wurtzite Al0.67Sc0.33N with 4.17% Mg and 4.17% Si on the cation sublattice, cell and ions relaxed to zero stress, single Al28Sc16Si2Mg2N48 SQS cell
functional: r2SCAN
remark: not checked against measurements
lattice constant a: 3.265 Å
lattice constant c: 5.026 Å

polar orthorhombic (Pca21) Hf0.5Zr0.5O2 with La on 6.25% of the cation sites and compensating vacancies on 1.56% of the O sites, (001) film at -3% biaxial strain, one quasi-random Hf15Zr15La2O63 cell
functional: r2SCAN
remark: not checked against measurements
lattice constant a: 5.139 Å
lattice constant b: 4.925 Å
lattice constant c: 5.235 Å

cubic zinc-blende GaN with 12.5% of the cations substituted by B, cell and ions relaxed to zero stress, single Ga42B6N48 SQS cell
functional: LDA
remark: not checked against measurements
lattice constant a: 4.347 Å

wurtzite AlN with 25% Nd on the cation sublattice, cell and ions relaxed to zero stress, single Al36Nd12N48 SQS cell
functional: PBEsol
remark: not checked against measurements
lattice constant a: 3.305 Å
lattice constant c: 5.224 Å

polar orthorhombic (Pca21) ZrO2 with Sc on 6.25% of the cation sites and compensating vacancies on 1.56% of the O sites, (001) film at +3% biaxial strain, one quasi-random Zr30Sc2O63 cell
functional: PBEsol
remark: not checked against measurements
lattice constant a: 5.404 Å
lattice constant b: 5.201 Å
lattice constant c: 4.995 Å

Al0.75Sc0.25N in the flat-layer P6_3/mmc-type hexagonal structure (planarity imposed), 4.17% of cation sites occupied by B, cell and ions relaxed to zero stress, single Al34Sc12B2N48 SQS cell
functional: PBEsol
remark: not checked against measurements
lattice constant a: 3.358 Å
lattice constant c: 4.297 Å

polar orthorhombic (Pca21) Hf0.5Zr0.5O2 with Ca on 6.25% of the cation sites and compensating vacancies on 3.12% of the O sites, (001) film at +2% biaxial strain, one quasi-random Hf15Zr15Ca2O62 cell
functional: r2SCAN
remark: not checked against measurements
lattice constant a: 5.378 Å
lattice constant b: 5.158 Å
lattice constant c: 5.060 Å

AlN in the flat-layer P6_3/mmc-type hexagonal structure (planarity imposed), 25% of cation sites occupied by Sc, epitaxial constraint: wurtzite-phase (0001), biaxial strain +3%, single quasirandom configuration, Al36Sc12N48
functional: r2SCAN+rVV10
remark: not checked against measurements
lattice constant a: 3.317 Å
lattice constant c: 4.334 Å

CuS2 in Pnnm
functional: r2SCAN
lattice constant a: 4.705 Å
lattice constant b: 5.8125 Å
lattice constant c: 3.5901 Å

zinc blende GaN with Zn on 8.33% of the cation sites and Nb on 4.17% of the cation sites, stress-free, one quasi-random Ga42Zn4Nb2N48 cell
functional: r2SCAN
remark: not checked against measurements
lattice constant a: 4.524 Å

wurtzite GaN with 4.17% Li and 8.33% Ti on the cation sublattice, cell and ions relaxed to zero stress, single Ga42Ti4Li2N48 SQS cell
functional: LDA
remark: not checked against measurements
lattice constant a: 3.163 Å
lattice constant c: 5.134 Å

Be-doped rocksalt Al0.75Sc0.25N with 6.25% cation substitution and charge-compensating vacancies on 2.08% of the nitrogen sites, cell and ions relaxed to zero stress, single Al33Sc12Be3N47 SQS cell
functional: LDA
remark: not checked against measurements
lattice constant a: 4.135 Å

AlN in the flat-layer P6_3/mmc-type hexagonal structure (planarity imposed), 4.17% of cation sites occupied by La, cell and ions relaxed to zero stress, single Al46La2N48 SQS cell
functional: r2SCAN+rVV10
remark: not checked against measurements
lattice constant a: 3.326 Å
lattice constant c: 4.245 Å

wurtzite Ga0.75Sc0.25N with 8.33% Y on the cation sublattice, cell and ions relaxed to zero stress, single Ga32Sc12Y4N48 SQS cell
functional: r2SCAN+rVV10
remark: not checked against measurements
lattice constant a: 3.327 Å
lattice constant c: 5.199 Å

wurtzite GaN with As on 8.33% of the anion sites, stress-free, Ga48N44As4 cell
functional: PBEsol
remark: not checked against measurements
lattice constant a: 3.247 Å
lattice constant c: 5.290 Å

Heusler CuRh2Sn in Fm-3m
functional: PBEsol
lattice constant a: 6.1275 Å
experiment: a = 6.146 Å (Heusler)

cubic IrLaSi in P2_13
functional: r2SCAN
lattice constant a: 6.412 Å
experiment: a = 6.363 Å (diffraction)

zinc blende Al0.75Sc0.25N with Y on 12.5% of the cation sites, stress-free, one quasi-random Al30Sc12Y6N48 cell
functional: PBEsol
remark: not checked against measurements
lattice constant a: 4.595 Å

wurtzite Al0.75Sc0.25N with 8.33% Y on the cation sublattice, (0001)-oriented film at +3% biaxial strain, single Al32Sc12Y4N48 special quasirandom structure
functional: PBEsol
remark: not checked against measurements
lattice constant a: 3.388 Å
lattice constant c: 4.800 Å

layered hexagonal AlN co-doped with 8.33 cat% Ca and 8.33 cat% Zr, held flat, cell and ions relaxed to zero stress, single Al40Ca4Zr4N48 SQS cell
functional: r2SCAN
remark: not checked against measurements
lattice constant a: 3.385 Å
lattice constant c: 4.311 Å

wurtzite GaN with 4.17% Sr and 4.17% Si on the cation sublattice, cell and ions relaxed to zero stress, single Ga44Sr2Si2N48 SQS cell
functional: PBEsol
remark: not checked against measurements
lattice constant a: 3.202 Å
lattice constant c: 5.215 Å

OZn
functional: PBEsol
lattice constant a: 3.236 Å
lattice constant c: 5.225 Å
experiment: a = 3.249, c = 5.205 Å (hexagonal)

zinc blende GaN co-doped with 12.5% Sr and 12.5% Ti on the cation sites, cell and ions relaxed to zero stress, single Ga36Sr6Ti6N48 SQS cell
functional: r2SCAN+rVV10
remark: not checked against measurements
lattice constant a: 4.627 Å

Ti,C-codoped wurtzite AlN with 8.33% of the cation sites occupied by Ti and 8.33% of the anion sites by C, cell and ions relaxed to zero stress, single Al44Ti4C4N44 SQS cell
functional: r2SCAN
remark: not checked against measurements
lattice constant a: 3.141 Å
lattice constant c: 4.983 Å